Simulation summary

compound; symmetry; case; theory; remark; volume [Å³/atom]; measured
C26H16O2; P21/c; -; r²SCAN+D3(BJ); -; 9.6; volume 10.26 Å³/atom (296 K, diffraction)
WMoSSe3; Pm; -1.6% uniaxial strain along [010]; rev-vdW-DF2; -; 19.7; -
ordered Hg₀.₂₅Cd₀.₇₅S₀.₈₇₅Se₀.₁₂₅; P3m1; -; DFT (r2SCAN); -; 26.1; -
PbSi₂Ge₃; F222; -; PET-MAD-S 1.6 (machine-learned potential); -; 24.6; -
PSe₂; R3̄m; -; rVV10; -; 22.3; -
C₅H₈F₄N₂O; C2/c; external pressure of 0.5 GPa; r²SCAN+D3(BJ); -; 8.4; C5H8F4N2O (C2/c) at ambient pressure: volume 9.04 Å³/atom (93 K, diffraction)
BiSeCl; P2₁/m; -; optPBE-vdW; -; 31.4; -
C₈H₁₈N₂O₄; C2/m; external pressure of 2 GPa; PET-OMat-S+D3(BJ) (machine-learned potential); -; 7.4; C8H18N2O4 (C2/m) at ambient pressure: volume 8.38 Å³/atom (298 K, diffraction)
Al₃B₄N₇; R3m; uniaxially strained by +1% along [112̄0]; DFT (PBEsol); -; 7.9; -
GdMnSi; P4/nmm; -; DFT (PBEsol); -; 17.9; -
MgHfO3; R-3; -; MACE-MPA-0 (machine-learned potential); -; 11.8; -
Sc2SiSe; R-3m; -; SevenNet-l3i5 (machine-learned potential); -; 20.5; -
PuRh₃; Pm3̄m; ε_biax = +2.4% in the (111) plane; hybrid DFT (HSE06); doubtful: the cells may be in different spin or electronic states, so their differences needn't come from the stated change; 16.4; unstrained PuRh3 (Pm-3m): volume 16.51 Å³/atom (diffraction)
Ge₆Se₅Te; C2/m; -; DFT (PBEsol); -; 22.1; -
CsSrBi; P4/nmm; at 3 GPa; DFT (PBEsol); -; 41.7; -
YInCl₆; C2/c; -; r²SCAN+D3(BJ); -; 28.1; -
BaAg₂CuF₈; I4̄; external pressure of 5 GPa; DFT (r2SCAN); -; 13.0; -
ZrMnPd₆; P4/mmm; -; DFT (PBEsol); -; 15.0; -
AlGeP; P3m1; -; PET-OMat-S (machine-learned potential); -; 21.9; -
W₃S₂Se₄; P3m1; uniaxially strained by +0.5% along [112̄0]; r²SCAN+D3(BJ); -; 20.3; -
AgCu₇; P6̄m2; -; SevenNet-0 (machine-learned potential); -; 14.0; -
NiCuZn₂Se₄; I4̄2m; -; DFT-LDA; -; 20.0; -
Sc₄AsS₄; C2/m; -; DFT (PBEsol); -; 19.6; -
Mg4RuZn3; P4/mmm; -; PET-OMat-S (machine-learned potential); -; 17.3; -